MgAg$_{2}$TeSe$_{4}$ in Imma, ε$_{biax}$ = -0.5% in the (010) plane
functional: PBEsol
cell volume per atom: 21.5 Å³/atom

C$_{4}$H$_{5}$NO$_{4}$S in P-1
functional: rVV10
cell volume per atom: 9.9 Å³/atom
measured: volume = 10.29 Å³/atom (150 K, diffraction)

BaLiSeF in P4/nmm
functional: r²SCAN
cell volume per atom: 21.5 Å³/atom

Li$_{2}$PbO$_{3}$ (lithium metaplumbate) in Cmc2$_{1}$
functional: PBEsol
cell volume per atom: 12.5 Å³/atom

Pb$_{2}$AlTaO$_{6}$ in Fm-3m
functional: PBEsol
cell volume per atom: 12.0 Å³/atom

HfPt$_{2}$Se$_{4}$Te$_{2}$ in Cm, ε$_{biax}$ = +2% in the (001) plane
functional: rev-vdW-DF2
cell volume per atom: 24.4 Å³/atom

Cr$_{3}$NiSi$_{4}$ in R3
functional: PBEsol
cell volume per atom: 11.6 Å³/atom

Zn3InAlSe6 in R3, +3% biaxial strain in the (0001) plane
functional: PBEsol
cell volume per atom: 25.3 Å³/atom